Q: What does LDA give for O5SnW [No. 107]?
A: The volume is 18.5 Å³ per atom.

Task: estimate the vdW-DF-cx result for NaLa2FeO6 [R-3].
Answer: magnetic moment 0.30 μB per atom

Q: What does HSE06@PBE give for RbS2Y [No. 166] (under biaxial strain of -2% in the (11-20) plane)?
A: The computed smallest direct gap is 4.001 eV.

Q: What does PET-MAD-S 1.6 (machine-learned potential) give for N8Si3Zr3 [No. 174] (under biaxial strain of +0.8% in the (0001) plane)?
A: The energy relative to the unstrained cell is 1.277 meV/atom and the mean in-plane stress, positive in tension is 1.969 GPa.

Q: What does LDA give for GaNaSeTe [No. 187]?
A: The density of states within about 0.2 eV of the Fermi level is 0.988 states/eV per atom.

Q: What does LDA give for As2Be2Mg [No. 164]?
A: The lattice constant a is 3.736 Å, the lattice constant c is 6.343 Å, the density is 4.162 g/cm³ and the mean distance to the nearest neighbour is 2.363 Å.
Experimentally, As2Be2Mg (P-3m1) has a = 3.781 Å (Guinier powder X-ray diffraction).

Q: What does LDA give for AlMg14Sb [No. 187] (under biaxial strain of -3.6% in the (10-10) plane)?
A: The density of states within about 0.4 eV of the Fermi level is 0.377 states/eV per atom.

Q: What does PET-OMat-S (machine-learned potential) give for Mo6PtAl [Pm-3]?
A: The formation energy is -0.20 eV per atom.

Task: estimate the AM05 result for L11 CuPt.
Answer: computed band gap 0.00 eV

Q: What does PBE+D3(BJ) give for BiC2Ta [No. 156]?
A: The volume is 17.4 Å³ per atom.

Q: What does GGA-PBEsol give for HfS8Zr3 [No. 115] (P = 6 GPa)?
A: The lattice constant a is 4.292 Å, the lattice constant c is 12.33 Å, the density is 5.180 g/cm³, the mean distance to the nearest neighbour is 2.506 Å, the shortest distance from Hf to its first shell of neighbours is 2.502 Å and the longest distance from Hf to its first shell of neighbours is 2.502 Å.

Q: What does r²SCAN give for Ti4Si3Ge [P2/m] (-1% biaxial strain in the (100) plane)?
A: The volume is 14.7 Å³ per atom.